compound, symmetry, system, method, remark, result, measured
Sc2In2Al3N7, R3m, -, PET-OMat-S (machine-learned potential), -, bulk modulus 197 GPa, -
PtPd₂Ga, P4/mmm, -, PET-MAD-S 1.6 (machine-learned potential), without LO-TO splitting, highest zone-center phonon 223 cm-1, -
Ce₃YO, Pm3̄m, at a pressure of 0.5 GPa, r2SCAN meta-GGA, -, lowest optical phonon at the zone centre (negative if imaginary) 96.50 cm⁻¹, -
BeHg₂ZnTe₄, R3m, under biaxial strain of +2.4% in the (101̄0) plane, HSE06 hybrid DFT, -, calculated band gap 0.58 eV, -
FeIr₃, I4/mmm, -, r2SCAN meta-GGA, without LO-TO splitting, highest zone-center phonon 214 cm-1, -
CsRb₂AsF₆, R3, fixed CsRb₂SbF₆ cell, SevenNet-0 (machine-learned potential), without LO-TO splitting, highest zone-center phonon 475 cm-1, -
RbHgBiCl6, P312, -, DFT-LDA, doubtful, hole mass (harmonic mean over directions) 5.954 m_e, -
NaMoTl₂F₆, Fm3̄m, under biaxial strain of -1% in the (111) plane, HSE06 hybrid DFT, -, magnetic moment 0.30 μB/atom, -
Mn₆N, P3̄1m, under biaxial strain of +1.6% in the (0001) plane, r2SCAN meta-GGA, -, strain normal to the (0001) plane -1.368 %, -
Ta4Au, Fmmm, -, r2SCAN meta-GGA, -, volume 17.8 Å³/atom, -
CdHgTe2, Pmn21, at 1 GPa, r2SCAN meta-GGA, -, calculated smallest direct gap 0.337 eV, -
KBrCl2, R-3m, -, PET-MAD-S 1.6 (machine-learned potential), -, formation energy -1.23 eV/atom, -
Ruddlesden-Popper Sr₂TiO₄, -, -, PET-OMAD-S (machine-learned potential), -, volume 13.4 Å³/atom, volume 13.58 Å³/atom (diffraction)
ZrNb₂ReS₈, P3m1, -, vdW-DF-cx, doubtful: it includes the strain energy of another functional's geometry, formation energy -1.13 eV/atom, -
Ra₄BiP₃H₄, R3m, -, HSE06 hybrid DFT, doubtful: it includes the strain energy of another functional's geometry, formation energy -0.65 eV/atom, -
ZrCuGe₂, P4/nmm, -, DFT-LDA, -, volume 15.8 Å³/atom, -
PdAlO2, R-3m, -, r2SCAN+rVV10, -, volume 10.3 Å³/atom, -
Mg₆SiAl, P4/mmm, -, optB88-vdW, -, formation energy -0.01 eV/atom, -
ordered Ge₀.₇₅Si₀.₂₅C, Pm, -, PET-OMAD-S (machine-learned potential), -, volume 12.0 Å³/atom, -
AlBiO₄, Cmmm, -, DFT-LDA, doubtful: the gap is so narrow that the bands may be crossed or inverted, calculated smallest direct gap 0.369 eV, -
TiGaSi, Cmcm, at a pressure of 9 GPa, DFT-LDA, -, calculated band gap 0.00 eV, -
Nb₃Al₂, P4/mbm, -, MACE-MPA-0 (machine-learned potential), -, formation energy -0.26 eV/atom, -
Ba4ZnCuO6, C2/m, -, r2SCAN meta-GGA, -, density 6.172 g/cm³; lattice constant a 5.646 Å; lattice constant b 13.16 Å; lattice constant c 5.644 Å; β of the conventional cell 96.81 °; mean distance from the Zn site to its 4 nearest neighbours 2.064 Å, -
Ti₂Pt₂SnSi, R3m, -, WC, -, calculated band gap 0.78 eV, -
KInCl₂, R3̄m, -, PET-OMat-S (machine-learned potential), without LO-TO splitting, highest zone-center phonon 201 cm-1, -
NbO2, P63/mmc, -, optB86b-vdW, -, density of states within about 0.4 eV of the Fermi level 0.672 states/eV per atom, -
AgGeSb, P63mc, -, r2SCAN meta-GGA, without LO-TO splitting, highest zone-center phonon 175 cm-1, -
In₂Ga₂AsP₂Sb, P2, at a pressure of 2 GPa, r2SCAN meta-GGA, without LO-TO splitting, highest zone-center phonon 326 cm-1, -
LiYSeTe, P3m1, -, DFT (PBEsol), -, electron effective mass 0.80 m_e, -
alpha-Zn2V2O7, C2/c, -1.5% uniaxial strain along [001], MS-PBEl, -, "uniaxial stress, positive in tension -1.429 GPa", -
MgAuCuSn, F-43m, -, HSE03, without LO-TO splitting, highest zone-center phonon 199 cm-1, -
Al₃PAs₂, I4̄m2, -, DFT (PBEsol), -, elastic constant C13 58.10 GPa; elastic constant C33 113.8 GPa; elastic constant C44 53.83 GPa; Poisson's ratio (Hill average) 0.271; Vickers hardness (empirical estimate) 6.295 GPa; longitudinal speed of sound in a polycrystal 6.352 km/s, -